Calculated properties

Calculations on Hf<sub>6</sub>Sn<sub>2</sub>C (Fm-3m, #225) with r²SCAN yield a volume of 20 Å³ per atom. Calculations on IrCu2AgCl8 (P-1) with r²SCAN yield a volume of 23 Å³ per atom. Calculations on Ba<sub>2</sub>OS (R-3m, #166) with r2SCAN+rVV10 yield a volume of 26 Å³ per atom. Calculations on Sm<sub>3</sub>DyO<sub>6</sub> (R-3, #148) with r²SCAN yield a volume of 16 Å³ per atom. With r²SCAN, we obtain for MgZr(SO<sub>4</sub>)<sub>3</sub> (R3c, #161) a volume of 15 Å³ per atom. With r²SCAN, we obtain for ZrCuGa (P6<sub>3</sub>/mmc, #194) a volume of 16 Å³ per atom. With r2SCAN+rVV10, we obtain for C6H16MgO8 (P21/c) a volume of 8 Å³ per atom. When it is measured, the volume is 8.87 Å³/atom (293 K, diffraction). With r²SCAN, we obtain for Ti2NbGa2 (P4/mbm) a volume of 16 Å³ per atom. With r²SCAN, we obtain for Ni5SnP (P4/mmm) a volume of 12 Å³ per atom. With r2SCAN+rVV10, we obtain for BaSn<sub>2</sub>Te<sub>3</sub> (P-3m1, #164) a volume of 36 Å³ per atom. With r²SCAN, we obtain for La<sub>2</sub>Ni<sub>3</sub>PtAs<sub>4</sub> (P-4m2, #115) a volume of 18 Å³ per atom. With r2SCAN+rVV10, we obtain for FrNpS<sub>2</sub> (P6<sub>3</sub>/mmc, #194) a volume of 31 Å³ per atom. With r2SCAN+rVV10, we obtain for PmInSnBr<sub>6</sub> (P-31c, #163) a volume of 37 Å³ per atom. With r2SCAN+rVV10, we obtain for Ag<sub>5</sub>PuBr<sub>12</sub> (C2/m, #12) a volume of 28 Å³ per atom. With r2SCAN+rVV10, we obtain for Fr3InBi2 (Ibam) a volume of 50 Å³ per atom. With r²SCAN, we obtain for BaAuIn (P-62m) a volume of 29 Å³ per atom. With r²SCAN, we obtain for Sc4Ag (I4/mmm) a volume of 23 Å³ per atom. Calculations on Sr<sub>3</sub>Ga<sub>2</sub>Al<sub>4</sub> (C2/m, #12) with r²SCAN yield a volume of 26 Å³ per atom. Calculations on simple cubic bismuth (Pm-3m, #221) with r2SCAN+rVV10 yield a volume of 34 Å³ per atom. Experimentally, Bi (R-3m) has a volume of 35.38 Å³/atom (diffraction). With r²SCAN, we obtain for La<sub>6</sub>Zn<sub>5</sub>Al (Cmmm, #65) a volume of 27 Å³ per atom. Calculations on ScAl (P4/mmm, #123) with r²SCAN yield a volume of 19 Å³ per atom. Calculations on Ba<sub>3</sub>Zn<sub>3</sub>In<sub>2</sub> (Cmcm, #63) with r²SCAN yield a volume of 31 Å³ per atom. With r²SCAN, we obtain for Pt2CuGe4 (R-3m) a volume of 17 Å³ per atom. Calculations on NiTiF<sub>6</sub> (Fm-3m, #225) with r2SCAN+U yield a volume of 14 Å³ per atom. Calculations on Fr<sub>2</sub>BrCl (R-3m, #166) with r2SCAN+rVV10 yield a volume of 47 Å³ per atom. Calculations on Sn2GeI6 (P-31m) with r2SCAN+rVV10 yield a volume of 39 Å³ per atom. Calculations on C<sub>7</sub>H<sub>12</sub>O<sub>2</sub> (P2<sub>1</sub>, #4) with r2SCAN+rVV10 yield a volume of 8 Å³ per atom. In the lab, C7H12O2 (P21) shows a volume of 8.64 Å³/atom (150 K, diffraction). Calculations on CaPt<sub>2</sub>Al<sub>5</sub> (Immm, #71) with r²SCAN yield a volume of 18 Å³ per atom. With r2SCAN+rVV10, we obtain for Cu<sub>2</sub>ZrBr<sub>6</sub> (R-3, #148) a volume of 27 Å³ per atom. Calculations on Hf<sub>2</sub>PtZn (P4/mmm, #123) with r²SCAN yield a volume of 18 Å³ per atom. With r2SCAN+rVV10, we obtain for CdRbCsBr4 (P21/m) a volume of 37 Å³ per atom. With r2SCAN+U, we obtain for CeNa2CsI6 (R3) a volume of 45 Å³ per atom.